Simulation summary

crystal & symmetry & system & functional & remark & result & expt. \\
\hline
thallium cobalt trichloride (TlCoCl$_3$) & P6$_3$/mmc, hexagonal & up-up-down-down magnetic structure & WC & - & calculated band gap 0.0 eV & - \\
Sb4SSe5 & C2/m & - & DFT-r2SCAN & - & DOS near E$_F$ (about ±0.2 eV) 0.102 states/eV per atom & - \\
CsRbAuBr$_4$ & Pmmm, orthorhombic & - & DFT (LDA) & - & V/N 35 Å³ per atom & - \\
TlYbS$_2$ & P6$_3$/mmc, hexagonal & in the unit cell of CsYbS$_2$ & DFT-PBEsol & 4f levels left out & G$_{VRH}$ 18.64 GPa; Young's modulus (Voigt–Reuss–Hill average) 46.39 GPa; c$_{11}$ 71.03 GPa; c$_{12}$ 17.37 GPa; c$_{13}$ 8.72 GPa & - \\
Gd$_2$BiO$_2$ & I4/mmm, tetragonal & - & LDA (VWN) & - & calculated band gap 0.0 eV & - \\
ScInCr$_2$O$_8$ & P$\bar{3}$m1, trigonal & - & DFT-PBEsol & - & lattice parameter a 5.560 Å; cell length c 7.091 Å; crystal density 3.427 g/cm^3; mean nearest-neighbor separation 1.772 Å & - \\
Zn$_3$SnPb$_2$As$_3$Sb$_3$ & Cm, monoclinic & - & DFT-r2SCAN & - & Debye temperature from elastic constants 208.5 K & - \\
tantalum dioxide (TaO$_2$) & P2$_1$/c, monoclinic & - & DFT-r2SCAN & - & V/N 12 Å³ per atom & TaO2 (I41/a): volume = 11.31 Å³/atom (diffraction) \\